{"formula": "BaLa₂SnO₆", "sg": "R3, #146", "case": "+1.5% uniaxial deformation along [0001]", "xc": "DFT (PBEsol)", "mean atomic volume [Å³ per atom]": 16.7}
{"formula": "Ag₂InAlSeS₃", "sg": "P1, #1", "xc": "DFT (PBEsol)", "remark": "doubtful", "orientationally averaged electronic relative permittivity ε_r,∞": 7.473, "long-wavelength index of refraction (isotropic average)": 2.734}
{"formula": "rubidium tellurate", "sg": "I4/mmm, #139", "xc": "HSE06 hybrid DFT", "mean atomic volume [Å³ per atom]": 16.2}
{"formula": "ditungsten boride", "sg": "I4/mcm, #140", "case": "+3% uniaxial deformation along [100]", "xc": "r2SCAN+SOC", "mean atomic volume [Å³ per atom]": 12.4, "experiment": "unstrained W2B (I4/mcm): volume 12.26 Å³/atom (diffraction)"}
{"formula": "ScPdCuGe₂", "sg": "I4̄m2, #119", "case": "-3.6% isotropic strain within the (001) plane", "xc": "DFT (PBEsol)", "lowest zone-centre optic mode frequency (negative when imaginary) [cm⁻¹]": 98.01}
{"formula": "AuPd", "sg": "Pmma, #51", "case": "fixed AuAg cell", "xc": "r2SCAN meta-GGA", "λ_e-ph": 0.232, "electron mean free path λ (300 K) [nm]": 19.20}
{"formula": "SrSnS₃", "sg": "R3̄c, #167", "case": "fixed BaSnS₃ cell", "xc": "SevenNet-0 (machine-learned potential)", "lowest zone-centre optic mode frequency (negative when imaginary) [cm⁻¹]": -81.00}
{"formula": "fluorite-type AuIn₂", "xc": "MS2", "DOS within ~0.2 eV of E_F [states/eV per atom]": 0.323, "⟨v_F⟩ [10⁵ m/s]": 12.11}
{"formula": "PbCdSn₂Se₄", "sg": "P2/m, #10", "case": "+0.75% uniaxial deformation along [100]", "xc": "HSE06 hybrid DFT", "strain energy [meV/atom]": 0.224, "uniaxial tensile stress (negative in compression) [GPa]": 0.393}
{"formula": "Mg₄S₂SeTe", "sg": "Cm, #8", "xc": "DFT (PBEsol)", "ρ_calc [g/cm³]": 3.781, "avg. NN distance r_NN [Å]": 2.635, "cell parameter a [Å]": 12.73, "b [Å]": 3.845, "unit cell dimension c [Å]": 6.709, "lattice parameter β (conventional cell) [degrees]": 100.2}
{"formula": "Pb₂HgSeTe₂", "sg": "Imm2, #44", "xc": "r2SCAN meta-GGA", "mean atomic volume [Å³ per atom]": 30.9}
{"formula": "Ga₂Al₂N₃P", "sg": "P3m1, #156", "case": "+1.6% uniaxial deformation along [11̄00]", "xc": "AM05", "theoretical E_gap [eV]": 0.00}